{"compound": "LaIrGe₃", "space_group": "I4mm", "method": "r²SCAN", "density of states within about 0.2 eV of the Fermi level [states/eV per atom]": 0.287}
{"compound": "Co₅Pd₄", "space_group": "I4/mmm", "method": "WC", "density of states within about 0.2 eV of the Fermi level [states/eV per atom]": 0.947, "spin polarisation near the Fermi level [%]": -70.81, "largest spin moment on one atom [μB]": 1.914}
{"compound": "Ni6Pd2Sn3Sb", "space_group": "Pmm2", "method": "PBEsol+SOC", "density of states within about 0.4 eV of the Fermi level [states/eV per atom]": 0.656}
{"compound": "Ti2Ir2CoCuAl2", "space_group": "P-4m2", "system": "spins parallel", "method": "HISS", "magnetic moment [μB per atom]": 0.15}
{"compound": "HfPtVS₆", "space_group": "P3̄1c", "method": "rev-vdW-DF2", "formation energy [eV per atom]": -0.98}
{"compound": "BaLaNiBiO₆", "space_group": "Cm", "method": "r²SCAN", "remark": "doubtful: it includes the strain energy of another functional's geometry", "formation energy [eV per atom]": -2.16}
{"compound": "TiCo", "space_group": "Pm-3m", "method": "GGA-PBEsol", "lattice constant a [Å]": 2.940, "density [g/cm³]": 6.978, "mean distance to the nearest neighbour [Å]": 2.546, "shortest distance from Co to its first shell of neighbours [Å]": 2.546, "longest distance from Co to its first shell of neighbours [Å]": 2.546, "experiment": "a = 2.992 Å (X-ray diffraction)"}
{"compound": "Sr2Au4AgSn3", "space_group": "P-4m2", "system": "-1% biaxial strain in the (001) plane", "method": "HSE", "calculated band gap [eV]": 0.00}
{"compound": "Hg₃Zn₃Se₄Te₂", "space_group": "P3m1", "method": "r²SCAN", "volume [Å³ per atom]": 28.0}
{"compound": "Au₃InBi", "space_group": "P3m1", "system": "+2% isotropic strain within the (0001) plane", "method": "WC", "volume [Å³ per atom]": 23.2}
{"compound": "MoAl5", "space_group": "P321", "method": "GGA-PBEsol", "density of states within about 0.4 eV of the Fermi level [states/eV per atom]": 0.235}
{"compound": "rock-salt yttrium monoselenide", "space_group": "Fm3̄m", "method": "GGA-PBEsol", "elastic constant C44 [GPa]": 14.32, "Poisson's ratio (Hill average)": 0.325, "longitudinal speed of sound in a polycrystal [km/s]": 4.714, "transverse speed of sound in a polycrystal [km/s]": 2.401, "elastic Debye temperature [K]": 281.9}
{"compound": "NbMnNi2", "space_group": "I4/mmm", "method": "r²SCAN", "volume [Å³ per atom]": 12.7}
{"compound": "Sc₂CoAl₄Ge₂", "space_group": "I4/mmm", "system": "-2.4% isotropic strain within the (100) plane", "method": "GGA-PBEsol", "volume [Å³ per atom]": 16.0}
{"compound": "LaIn2", "space_group": "Cmmm", "system": "on the lattice of CeIn2", "method": "SevenNet-l3i5 (machine-learned potential)", "bulk modulus [GPa]": 64}
{"compound": "MgAu₂F₁₂", "space_group": "P4̄m2", "system": "at 2 GPa", "method": "PET-OMat-S+D3(BJ) (machine-learned potential)", "volume [Å³ per atom]": 14.6}
{"compound": "AgCuAl2S4", "space_group": "I-42m", "system": "at 20 GPa", "method": "PET-MAD-S 1.6 (machine-learned potential)", "volume [Å³ per atom]": 16.6}
{"compound": "Cd₂Zn₄S₃Se₃", "space_group": "P3m1", "method": "Stillinger-Weber (force field)", "lowest optical phonon at the zone centre (negative if imaginary) [cm⁻¹]": 41.36}
{"compound": "Nb2TaAu2", "space_group": "I4/mmm", "method": "PET-MAD-S 1.6 (machine-learned potential)", "lowest optical phonon at the zone centre (negative if imaginary) [cm⁻¹]": 90.70}
{"compound": "HfTa₂VC₃", "space_group": "R3m", "method": "optB88-vdW", "remark": "doubtful: it includes the strain energy of another functional's geometry", "formation energy [eV per atom]": -0.68}
{"compound": "Mg₄CuGa", "space_group": "I422", "system": "at 8 GPa", "method": "r²SCAN", "change in volume [%]": -10.54}
{"compound": "Pb₅S₂SeTe₂", "space_group": "I4mm", "system": "at 4 GPa", "method": "GGA-PBEsol", "volume [Å³ per atom]": 27.6}
{"compound": "Cs₂InBiBr₆", "space_group": "Fm3̄m", "method": "GGA-PBEsol", "hole mass (harmonic mean over directions) [m_e]": 0.035}
{"compound": "Sn₂BiScSe₂S₃", "space_group": "Cm", "method": "GGA-PBEsol", "formation energy [eV per atom]": -0.78}